IrPtNiAl3 (space group P4mm) by GGA-PBEsol (remark: without LO-TO splitting) → ω_max(Γ) 403 cm⁻¹
tetragonal PbZn2S2Se (space group I-4m2) by PET-OMat-S (machine-learned potential) (remark: without LO-TO splitting) → ω_max(Γ) 276 cm⁻¹
zinc-blende ZnS (space group F-43m), +2.4% biaxial strain in the (001) plane, other dimensions held by GGA-PBE (remark: without LO-TO splitting) → ω_max(Γ) 243 cm⁻¹; vs experimental value: unstrained ZnS (F-43m): highest zone-centre phonon 277.5 cm⁻¹ (16 K, Raman scattering)
rhombohedral ordered Sc0.75Al0.25N (space group R-3m) by GGA-PBEsol (remark: without LO-TO splitting) → ω_max(Γ) 695 cm⁻¹
phi-AgIn2 (space group I4/mcm) by r²SCAN (remark: without LO-TO splitting) → ω_max(Γ) 162 cm⁻¹
hcp Re (space group P63/mmc), +1.2% biaxial strain in the (0001) plane by r²SCAN (remark: without LO-TO splitting) → ω_max(Γ) 107 cm⁻¹
trigonal Hf2TaC3 (space group P-3m1) by GGA-PBEsol (remark: doubtful; without LO-TO splitting) → ω_max(Γ) 662 cm⁻¹
alpha-Ti by r²SCAN (remark: without LO-TO splitting) → ω_max(Γ) 168 cm⁻¹
trigonal ScInAlN3 (space group P3m1) by PET-MAD-S 1.6 (machine-learned potential) (remark: without LO-TO splitting) → ω_max(Γ) 714 cm⁻¹
tetragonal Nb2Si2CN (space group P4mm) by GGA-PBEsol (remark: without LO-TO splitting) → ω_max(Γ) 638 cm⁻¹
monoclinic FeAsS (space group P2_1/c) by GGA-PBEsol (remark: without LO-TO splitting) → ω_max(Γ) 471 cm⁻¹
rhombohedral NaScS2 (space group R-3m) by GGA-PBEsol (remark: without LO-TO splitting) → ω_max(Γ) 340 cm⁻¹
rock-salt BaTe (space group Fm-3m), -0.75% uniaxial strain along [001] by GGA-PBEsol (remark: without LO-TO splitting) → ω_max(Γ) 101 cm⁻¹
rock salt CsBr (space group Fm-3m) by GGA-PBEsol (remark: without LO-TO splitting) → ω_max(Γ) 73 cm⁻¹; vs experimental value: CsBr (Pm-3m): highest zone-centre phonon 76.39 cm⁻¹ (measured phonon dispersion)
rhombohedral AlF3, (0001) in-plane biaxial strain of -1.5% by GGA-PBEsol (remark: without LO-TO splitting) → ω_max(Γ) 690 cm⁻¹
Zr2Ag (space group I4/mmm), -0.75% biaxial strain in the (001) plane by GGA-PBEsol (remark: without LO-TO splitting) → ω_max(Γ) 201 cm⁻¹
tetragonal B2NAs (space group P-4m2), pressure: 3 GPa by GGA-PBEsol (remark: without LO-TO splitting) → ω_max(Γ) 847 cm⁻¹
Si2GeSn (space group Pmm2), +0.75% biaxial strain in the (001) plane by GFN1-xTB (tight binding) (remark: without LO-TO splitting) → ω_max(Γ) 452 cm⁻¹
tetragonal YGaN2 (space group P-4m2), pressure: 5 GPa by GGA-PBEsol (remark: without LO-TO splitting) → ω_max(Γ) 625 cm⁻¹
Mg2HgSSe2 (space group I-4m2) by PET-OMat-S (machine-learned potential) (remark: without LO-TO splitting) → ω_max(Γ) 302 cm⁻¹
tetragonal RuIrCuPt (space group P4mm) by PET-OMat-S (machine-learned potential) (remark: without LO-TO splitting) → ω_max(Γ) 233 cm⁻¹
NiCuRu (space group P3m1) by r²SCAN (remark: without LO-TO splitting) → ω_max(Γ) 273 cm⁻¹
BeHgS2 (space group P3m1) by GGA-PBEsol (remark: without LO-TO splitting) → ω_max(Γ) 582 cm⁻¹
cubic HfPdSi (space group F-43m) by GGA-PBEsol (remark: without LO-TO splitting) → ω_max(Γ) 272 cm⁻¹
orthorhombic ordered Ta0.75Nb0.25C (space group Cmmm) by GGA-PBEsol (remark: without LO-TO splitting) → ω_max(Γ) 683 cm⁻¹
α-CuGaO2, pressure: 10 GPa by vdW-DF-cx (remark: without LO-TO splitting) → ω_max(Γ) 743 cm⁻¹; vs experimental value: CuGaO2 (rhombohedral delafossite, R-3m) at ambient pressure: highest zone-centre phonon 729 cm⁻¹ (Raman spectroscopy)
cubic BaCl2 by GGA-PBEsol (remark: without LO-TO splitting) → ω_max(Γ) 163 cm⁻¹
GaAlSb2 (space group P-4m2) by GGA-PBEsol (remark: without LO-TO splitting) → ω_max(Γ) 325 cm⁻¹
cadmium thiogallate (CdGa2S4), pressure: 1.5 GPa by PET-OMAD-S (machine-learned potential) (remark: without LO-TO splitting) → ω_max(Γ) 367 cm⁻¹; vs experimental value: CdGa2S4 (I-4) at ambient pressure: highest zone-centre phonon 363 cm⁻¹ (single crystal, room-temperature Raman)
trigonal BaMg2Sb2 (space group P-3m1) by GGA-PBEsol (remark: without LO-TO splitting) → ω_max(Γ) 237 cm⁻¹
trigonal ordered Sc0.5In0.5N (space group P3m1) by GGA-PBEsol (remark: without LO-TO splitting) → ω_max(Γ) 619 cm⁻¹
hcp Mg by PET-OMAD-S (machine-learned potential) (remark: without LO-TO splitting) → ω_max(Γ) 251 cm⁻¹; vs experimental value: highest zone-centre phonon 7.23 THz (hcp, 290 K, Γ3+ mode, from force-constant fit to measured phonon data)